First-principles data

DFT (r2SCAN) predicts that ZrGeO4 (I41/amd) has a volume of 12 Å³ per atom. As measured, ZrGeO4 (I41/a) has a volume of 10.41 Å³/atom (diffraction).
PET-MAD-S 1.6 (machine-learned potential) gives LiK2BiI6 (R3) a volume of 42 Å³ per atom.
DFT (r2SCAN) gives ZnY4Se7 (Cm, No. 8) a volume of 25 Å³ per atom.
DFT (PBEsol) gives LaYSbTe (R3m, No. 160) a volume of 31 Å³ per atom.
DFT (r2SCAN) gives Al8P5Sb3 (Pm, No. 6) a volume of 24 Å³ per atom.
hybrid DFT (HSE06) gives La5ScIn2N2 (I4/mmm, No. 139) a volume of 25 Å³ per atom.
OFR2 predicts that Be2SeTe (I-42d, No. 122) has a volume of 20 Å³ per atom.
optB88-vdW gives TaMo2W3 (P4/mmm) a volume of 16 Å³ per atom.
PET-OMat-S (machine-learned potential) gives SnPtGe (F-43m, No. 216) a volume of 21 Å³ per atom.
DFT (PBEsol) predicts that BaSrIn2 (P4/mmm, No. 123) has a volume of 34 Å³ per atom.
DFT (r2SCAN) predicts that Bi2AsN (P4/mmm) has a volume of 22 Å³ per atom.
DFT (PBEsol) predicts that HfTi3Si2C6 (P3m1, No. 156) (ε_biax = +0.75% in the (0001) plane) has a volume of 13 Å³ per atom.